MgWO4 (P2/c): theory against experiment

Density: expt.: 6.89 g/cm³; 6841 kg/m³, or 6.841 g/cm³ | calculated: r2SCAN 6.19 g/cm³; r2SCAN+rVV10 6.25 g/cm³
Static dielectric constant: expt.: 18 (298 K, component eps11, 5-500 kHz) | calculated: r2SCAN 10.2
Bulk modulus: expt.: 160 GPa (wolframite, powder, high-pressure x-ray diffraction); 144 GPa (single crystal, high-pressure single-crystal diffraction of Macavei and Schulz) | calculated: r2SCAN 131 GPa
Band gap: expt.: 4.06 eV (wolframite, direct, optical absorption); 4.17 eV (optical gap, at an unstated temperature, by ultraviolet–visible spectroscopy, on a sample made by solid-state reaction) | calculated: HSE06 4.39 eV; r2SCAN 3.38 eV; GW (G0W0@r2SCAN) 5.00 eV; r2SCAN+rVV10 3.35 eV